Simulation summary

According to MACE-MPA-0 (machine-learned potential), Ga<sub>2</sub>MgSe<sub>2</sub>Te<sub>2</sub> (P1) has a bulk modulus K of 31 GPa. At the PBEsol level, AlFeMn (P4/nmm) shows a bulk modulus K of 179 GPa. At the PBEsol level, AlCu<sub>2</sub>Co (C2/m) shows a bulk modulus K of 165 GPa. According to vdW-DF2, indium monotelluride (C2/m) has a bulk modulus K of 16 GPa. As measured, InTe (I4/mcm) has a bulk modulus of 28.7 GPa (high-pressure diffraction).